At the DFT (r2SCAN) level, Mn3CuV2O9 (space group P3c1, trigonal) shows a net magnetic moment of 0.93 μB/atom. At the DFT-PBEsol level, CrTaNb2N4 (space group R-3m, rhombohedral) (remark: doubtful) shows a density of states within about 0.2 eV of the Fermi level of 0.467 states/eV per atom and a largest spin moment on one atom of 2.178 μB. According to rigid-ion Morse (force field), CaZrO3 (space group I4/mcm, tetragonal) has an energy relative to the Pm-3m structure of -86.58 meV/atom. At the PET-MAD-S 1.6 (machine-learned potential) level, AlB2-type ZrB2 ((0001)-plane biaxial strain: -1.2%) shows a volume of 10.1 Å³/atom. When unstrained ZrB2 (P6/mmm) is measured, the volume is 10.18 Å³/atom (diffraction). At the DFT (r2SCAN) level, IrCu3 (space group Pmm2, orthorhombic) shows a density of states within about 0.2 eV of the Fermi level of 0.658 states/eV per atom and a mean Fermi velocity of 4.016 10⁵ m/s. According to MACE-MPA-0+D3(BJ) (machine-learned potential), MgCd2SeTe2 (space group Cm, monoclinic) (uniaxially strained by +3% along [010]) has an energy relative to the unstrained cell of 2.847 meV/atom and a uniaxial stress, positive in tension of 0.929 GPa. At the DFT (r2SCAN) level, LuYZrTa (space group Pmm2, orthorhombic) ((001)-plane biaxial strain: -2.25%) shows a volume of 24.1 Å³/atom. According to BLYP, a 2D sheet of VMoTe4 (remark: doubtful) has a work function of 4.53 eV. According to PBE0@PBE, alpha-Si3N4 (space group P31c, trigonal) ((0001)-plane biaxial strain: -1.6%) has a computed band gap of 7.14 eV. When unstrained Si3N4 (P31c) is measured, the optical gap is 5.6 eV (powder, diffuse reflectance edge). At the r2SCAN+D3(BJ) level, 2H-GaS (lattice parameters set to GaSe values) shows a computed smallest direct gap of 1.413 eV. Measurements on unstrained GaS (P63/mmc) find a smallest direct gap of 2.83 eV (single crystal, 298 K, peak position, possibly excitonic, reflection peak). According to DFT-PBE, EuGa3Al (space group I4mm, tetragonal) has a net magnetic moment of 1.37 μB/atom. According to DFT (r2SCAN), Cs3CuS (space group P6_3/mmc, hexagonal) (lattice parameters set to Cs3AgS values) has a mean distance to the nearest neighbour of 3.478 Å and a mean distance from the Cu site to its 6 nearest neighbours of 4.281 Å. At the DFT-PBE level, Ti2CuNiAl8 (space group P4/mmm, tetragonal) shows a density of states within about 0.4 eV of the Fermi level of 0.774 states/eV per atom, a spin polarisation near the Fermi level of -5.92 % and a largest spin moment on one atom of 0.223 μB. According to DFT-PBEsol, RuCoTiSi6 (space group Imm2, orthorhombic) has a density of states within about 0.2 eV of the Fermi level of 0.257 states/eV per atom. At the PET-OMat-S (machine-learned potential) level, TiW3N2 (space group Imm2) shows a lowest optical phonon at the zone centre (negative if imaginary) of 100.6 cm⁻¹. At the rVV10 level, ScAlN2 (space group R-3m, rhombohedral) shows a volume of 10.2 Å³/atom. At the DFT-PBEsol level, MgMnSb2 (space group P4/nmm, tetragonal) shows a volume of 21.6 Å³/atom. According to TPSS, Ba2AgSb (space group Fm-3m, cubic) ((001)-plane biaxial strain: +3%) has a volume of 37.9 Å³/atom. According to DFT-PBE, RbAgS (space group I4/mmm, tetragonal) has a hole mass (harmonic mean over directions) of 1.396 m_e. At the RPBE level, WGe2 (space group I4/mmm) shows a lowest optical phonon at the zone centre (negative if imaginary) of 161.2 cm⁻¹. According to DFT-PBEsol, CdZnS2 (space group R3m, rhombohedral) ((10-10)-plane biaxial strain: -0.5%) has a lowest optical phonon at the zone centre (negative if imaginary) of 52.61 cm⁻¹. At the DFT-PBE level, WCo7 (space group Pmm2) (+1% biaxial strain in the (100) plane) shows a lattice constant a of 2.561 Å, a lattice constant b of 4.102 Å, a lattice constant c of 8.794 Å, a density of 10.72 g/cm³, a mean distance to the nearest neighbour of 2.486 Å and a shortest distance from Co to its first shell of neighbours of 2.455 Å. According to DFT (r2SCAN), BaCoCrF7 (space group C2/c, monoclinic) has a computed gap between filled and empty bands at the mesh's k-points, which can be wider than the band gap (0 if under 0.1 eV) of 1.56 eV. According to PET-OMat-S+D3(BJ) (machine-learned potential), YScInN3 (space group Cmmm, orthorhombic) has a transverse speed of sound in a polycrystal of 4.220 km/s and an elastic Debye temperature of 593.8 K.